First-principles data

Crystal & Space group & Case & Theory & Remark & Theoretical band gap [eV] & lab value \\
\hline
B3 AgBr & - & biaxial ε$_∥$ = +1.5%, (001) plane & PBEsol+D3(BJ) & - & 0.79 & unstrained AgBr (phase not stated): band gap = 2.7 eV (single crystal, 4.2 K, indirect) \\
As2Se3 & - & sheet & WC & - & 0.72 & - \\
Rh$_3$Si$_2$ & P-3m1 & biaxial ε$_∥$ = -1%, (0001) plane & WC & - & 0.00 & - \\
FePdPt$_2$ & I4/mmm & - & PBEsol & - & 0.00 & - \\
PtNiSi2 & Pmc21 & +1.5% shear strain between [100] and [010] & PBE & - & 0.00 & - \\
Li & Im-3m & - & revPBE & - & 0.00 & band gap = 0 eV (bcc, a metal, no gap) \\
MgZnO$_2$ & R3m & biaxial ε$_∥$ = -1.2%, (0001) plane & PBE0 & - & 4.11 & Mg0.5Zn0.5O (alloy): band gap = 4.5 eV (film, metastable solid solution) \\
Al$_4$PAs$_2$Sb & Pmm2 & fixed Ga$_4$PAs$_2$Sb cell & r²SCAN & - & 0.95 & - \\
4Hb-TaSe$_2$ & P6$_3$/mmc & biaxial ε$_∥$ = -3.6%, (0001) plane & LDA & - & 0.00 & unstrained TaSe2 (phase not stated): band gap = 0 eV (a metal, no gap) \\
3R-MoTe$_2$ & R3m & - & HSE06@PBE & - & 1.11 & MoTe2 (2H, P63/mmc): band gap = 0.88 eV (300 K, infrared measurement at ambient conditions) \\
BaPbTi2O6 & Amm2 & at 3 GPa & HSE06 & - & 3.35 & - \\
SrAl$_2$PbO$_6$ & P4/mmm & at 4 GPa & PW91 & - & 0.00 & - \\
PbZrO$_2$Se & P4/mmm & at 5 GPa & PBEsol & - & 0.83 & - \\
TiTaAl$_6$ & Cmmm & biaxial ε$_∥$ = -3%, (001) plane & PW91 & - & 0.00 & - \\
LiLaHfTiO$_6$ & F-43m & - & LAK & - & 3.06 & - \\
Mg$_3$SeTe$_2$ & P3m1 & biaxial ε$_∥$ = +1%, (0001) plane & r²SCAN+D4 & - & 2.55 & - \\
HfZrO$_4$ & P2$_1$ & - & GLLB-SC & - & 6.75 & - \\
WSSe & Cm & -1.5% uniaxial strain along [010] & GFN1-xTB (tight binding) & - & 1.46 & WSSe (P3m1): optical gap = 1.9 eV (film, 1 layer, 0 K, photoluminescence) \\
Mg$_4$SeTe$_3$ & P3m1 & biaxial ε$_∥$ = -1.5%, (0001) plane & HSE06@PBE & - & 2.83 & - \\
NaLaZr$_2$O$_6$ & Imm2 & biaxial ε$_∥$ = +2.4%, (001) plane & HSE06@PBE & - & 5.55 & - \\
TlCuO & Cmcm & - & PBEsol & - & 0.24 & - \\
RuCo & R-3m & sheared by +5.4% between the [11-20] and [1-100] axes & RPBE & not the ground state & 0.00 & - \\
HfTiO$_4$ & P-3m1 & - & PBE & - & 3.45 & HfTiO4 (orthorhombic, Pbcn): optical gap = 3.42 eV (film, annealed, indirect allowed transition, XPS Hf:Ti 0.38:0.62, optical absorption) \\
Rb4CuPBr3 & P-6m2 & at 2 GPa & RPBE & - & 0.00 & - \\